Calculated properties

crystal & symmetry & case & method & remark & result & experimental value \\
\hline
CoPtPdCu & P4mm, #99 & ferromagnetic alignment & r2SCAN & - & electronic density of states near the Fermi level (within about 0.4 eV) 0.720 states/eV per atom; spin polarization near E$_{F}$ -54.10 %; max. atomic spin moment m$_{s}$ 2.195 Bohr magnetons & - \\
SrMoS$_{4}$ & I4$_{1}$/amd, #141 & +4.5% (001) biaxial strain & PBEsol & - & volume 30 Å³/atom & - \\
SrAg2Te2 & C2/c & - & HSE06 & - & volume 32 Å³/atom & - \\
V2Al & I4/mmm & - & SOGGA & - & incompressibility 163 GPa & - \\
Mg$_{2}$AlTaO$_{6}$ & R3, #146 & - & r2SCAN & - & θ$_{D}$ from elastic constants 681.7 K & - \\
Si4Ge3Sn & Pmm2 & +3% biaxial strain in the (010) plane & SevenNet-l3i5 (machine-learned potential) & - & softest optical mode frequency at q = 0 (negative if unstable) 77.99 cm-1 & - \\
Cu$_{2}$ZnHfS$_{4}$ & I$\bar{4}$, #82 & - & r2SCAN & - & CBM effective mass 0.58 m_0 & - \\
PdNb$_{2}$Se$_{6}$ & - & isolated sheet, lattice fixed to that of PdNb$_{2}$S$_{6}$ & r2SCAN & - & vacuum work function 5.2 eV & - \\
SnSi3O8 & C2 & +4.5% biaxial strain in the (001) plane, other dimensions held & MACE-MPA-0+D3(BJ) (machine-learned potential) & doubtful: the cells may differ in a second way, such as a distortion that only some of them made, so their differences needn't come from the stated change & E(ε) − E(0) 5.297 meV atom⁻¹ & - \\
Co$_{5}$Ni & Cmmm, #65 & - & EAM (force field) & without LO-TO splitting & highest-frequency Γ mode without LO–TO splitting 316 cm-1 & - \\
Ag$_{2}$CdSiSe$_{2}$Te$_{2}$ & Fmm2, #42 & - & PET-OMAD-S (machine-learned potential) & - & volume 28 Å³/atom & - \\
CaPdCuGa2 & I-4m2 & at 5 GPa & vdW-DF3-opt1 & - & electronic density of states near the Fermi level (within about 0.2 eV) 0.509 states/eV per atom & - \\
GdNi$_{4}$Ga$_{2}$Al & R$\bar{3}$m, #166 & - & HSE06 & - & magnetic moment 0.9 μ_B/atom & - \\
HgMoO$_{4}$ & P2/c, #13 & - & r2SCAN & - & volume 13 Å³/atom & HgMoO4 (C2/c): volume 13.58 Å³/atom (diffraction) \\
Hf$_{2}$ZrSnS$_{8}$ & P1, #1 & - & MACE-MPA-0+D3(BJ) (machine-learned potential) & - & volume 22 Å³/atom & - \\
InGa4AlSb6 & Pmm2 & - & MS0 & - & median energy of optical transitions 3.235 eV & - \\
Ag$_{3}$CuS$_{2}$ & I4$_{1}$/a, #88 & - & PET-MAD-S 1.6 (machine-learned potential) & - & ΔH$_{f}$ -0.2 eV per atom & - \\
ordered Sn$_{0.25}$Ge$_{0.75}$O$_{2}$ & C2/m, #12 & - & MACE-MPA-0 (machine-learned potential) & - & ΔH$_{f}$ -1.8 eV per atom & - \\
Ti2SnS3Se3 & P3m1 & - & rev-vdW-DF2 & - & volume 22 Å³/atom & - \\
GeSi$_{5}$ & R32, #155 & - & GAM & - & volume 21 Å³/atom & - \\
CaNb$_{2}$Se$_{6}$ & C2/m, #12 & - & SCAN & - & theoretical E$_{g}$ (direct) 0.828 eV & - \\
Cu2ZnGeTe4 & Ama2 & - & MACE-MPA-0 (machine-learned potential) & - & ΔH$_{f}$ -0.2 eV per atom & - \\
TiPtS$_{4}$ & P2/m, #10 & - & r²SCAN+D3(BJ) & - & cell parameter a 5.643 Å; cell parameter along the b axis 3.483 Å; unit cell dimension c 5.831 Å; density ρ 5.381 g/cc; average nearest-neighbour interatomic distance 2.403 Å; interaxial angle β in the conventional cell 91.40 degrees & - \\
Ta$_{3}$MoN$_{2}$ & P$\bar{3}$m1, #164 & P$\bar{3}$m1 chemical order, 12% hetero-pairs & r2SCAN & - & volume 13 Å³/atom & - \\